r2SCAN meta-GGA gives SnO2 [P6_422] a mean atomic volume of 22.7 Å³/atom. Experimentally, SnO2 (P42/mnm) has a volume of 11.92 Å³/atom (diffraction).
DFT (PBE) gives PbSnTe2 [R-3m] a mean atomic volume of 34.5 Å³/atom.
PBE+D3(BJ) predicts that AlB3N4 [Imm2] (P = 2 GPa) has a mean atomic volume of 9.7 Å³/atom.
PET-OMAD-S (machine-learned potential) gives Tl3Mg [P63/mmc] (-3% uniaxial strain along [11-20]) a mean atomic volume of 26.3 Å³/atom.
r2SCAN meta-GGA gives marcasite-type OsSb2 ([100] axis strained uniaxially by +1%) a mean atomic volume of 21.8 Å³/atom. In experiments on unstrained OsSb2 (Pnnm), the volume is 20.95 Å³/atom (diffraction).
MACE-MPA-0 (machine-learned potential) predicts that FeSn2H6 [Fm-3m] has a mean atomic volume of 10.6 Å³/atom.
SevenNet-0 (machine-learned potential) predicts that TaNbSi2 [R-3m] (at 8 GPa) has a mean atomic volume of 15.9 Å³/atom.
DFT-LDA gives GeZnO2 [P4mm] a mean atomic volume of 13.9 Å³/atom.